Calculated properties

compound; space group; system; experimental value; functional; cell volume per atom [Å^3/atom]
CaSO4; Cmcm; -; volume 12.73 Å³/atom (diffraction); PBE; 14.5
silver copper sulfide Ag5Cu3S4; Pmm2; -; -; r2SCANh; 19.4
pyrochlore-type TcPbO3; -; -; -; r²SCAN; 13.9
thallium mercury fluoride TlHgF3; Pnma; -; -; r²SCAN; 17.9
intermetallic TaOs2; Pnma; -; -; PBE; 15.6
lithium zirconium nitride; P-3m1; -; -; r²SCAN; 10.1
barium aluminum silicide Ba3Al4Si2; Cmcm; spin-unpolarized; -; r²SCAN; 29.1
ZnTe; Cmcm; -; ZnTe (F-43m): volume 28.08 Å³/atom (diffraction); r2SCAN+rVV10; 24.3
SrI2-type calcium dichloride; -; -; CaCl2 (Pnnm): volume 28.09 Å³/atom (diffraction); r2SCAN+rVV10; 24.5
strontium copper oxide Sr2Cu3O5; Cmmm; -; -; r²SCAN; 13.2
Be2(CO3)F2; Cmm2; -; -; r²SCAN; 12.3
intermetallic La2Rh; Pnma; -; -; PBE; 28.6
intermetallic TcMnAl2; Fm-3m; -; -; PBE; 13.9
plumbous chloride; Fm-3m; -; PbCl2 (Pnma): volume 25.91 Å³/atom (diffraction); r²SCAN; 28.7
sodium iron chloride Na2FeCl4; I4_1/amd; -; -; r2SCAN+U; 23.4
lanthanum nickel oxide La2NiO4; Cmce; -; volume 13.46 Å³/atom (diffraction); PBE; 13.8